cubic Ti₃AlC (Pm3̄m, cubic), Ga on the Al site (Ga_Al), 1-in-8 replacement by DFT-PBEsol => density of states within about 0.4 eV of the Fermi level 0.654 states/eV per atom
Hf3Zr2S5Se5 (Cm), sheet, 1 layer by r2SCAN+rVV10 => ionization potential 6.1 eV
monoclinic MnFe₃Ni₆ (P2₁/m, monoclinic) by DFT-r2SCAN => net magnetic moment 1.7 μB per atom
orthorhombic Au₁₃Ag₃ (Amm2, orthorhombic) by DFT (LDA) (remark: doubtful) => density of states within about 0.4 eV of the Fermi level 0.267 states/eV per atom
orthorhombic SrMg₅Zn₂ (Immm, orthorhombic) by DFT-r2SCAN => lattice constant a 4.276 Å, lattice constant b 8.296 Å, lattice constant c 10.73 Å
orthorhombic SrAuSn₂ (001) (Cmcm, orthorhombic), t_film = 4.6 Å by DFT-PBEsol => surface energy 0.7 J/m²
monoclinic Sc₄GeTe₄ (C2/m, monoclinic), I on the Te site (I_Te) (4-fold site), 1-in-24 replacement by DFT (LDA) => density of states within about 0.4 eV of the Fermi level 0.199 states/eV per atom
hexagonal ZrAgCu (P6̄m2, hexagonal), neutral antisite Zr on the Ag sublattice (Zr_Ag), relative to the pure elements, supercell of 36 atoms by DFT-r2SCAN => formation energy 1.2 eV
monoclinic In₂Al₄As₃Sb₃ (Cm, monoclinic) by DFT-r2SCAN => formation energy -0.4 eV per atom
Ag2ZnBr4 (P-42m) by DFT-HSE06 => formation energy -0.8 eV per atom
trigonal TaW₃S₅Se₃ (P3m1, trigonal), Mo on the W site (Mo_W) (site 1 of 3), 1-in-9 replacement by r2SCAN+D3(BJ) => lattice constant a 3.254 Å, lattice constant c 25.20 Å, mean distance from the doped site to its 6 nearest neighbours 2.430 Å, change in volume per atom -0.004 %
r-TiAl₂ by EAM (force field) => volume 17 Å³ per atom [experiment: TiAl2 (Cmmm): volume = 16.09 Å³/atom (diffraction)]